Calculated properties

Crystal, Space group, System, Theory, Volume per atom [Å^3/atom], measured
δ-LiV2O5, "Cmcm, No. 63", -, MACE-MPA-0 (machine-learned potential), 13.3, volume 12.53 Å³/atom (diffraction)
ordered Sc0.75Al0.25N, "R-3m, No. 166", -, PET-MAD-S 1.6 (machine-learned potential), 10.5, -
RuRh, "P2/m, No. 10", -, PET-OMat-S (machine-learned potential), 13.9, -
In6N5P, "Cm, No. 8", -, GFN1-xTB (tight binding), 18.9, -
FeNi3B4, "Pm, No. 6", -, MACE-MPA-0 (machine-learned potential), 7.9, -
ordered In0.5Ga0.5P0.5Sb0.5, "P3m1, No. 156", -, DFT (PBE), 28.1, -
TiNb4CN4, "C2/m, No. 12", +3% uniaxial strain along [100], PET-OMat-S (machine-learned potential), 11.0, -
BaSnO2, "P4mm, No. 99", -0.75% biaxial strain in the (001) plane, DFT (PBE), 19.5, -
ε-Fe, -, -, PET-OMAD-S (machine-learned potential), 9.8, "Fe (Im-3m): volume 11.64 Å³/atom (10 K, diffraction)"
Pb2NbSnO6, P4/mmm, -, DFT (PBE), 14.0, -
ordered Ta0.5Nb0.5P, "P1, No. 1", Cm order, DFT (PBEsol), 15.5, -
Ru3PtNi8, "C2/m, No. 12", -, DFT (PBEsol), 11.6, -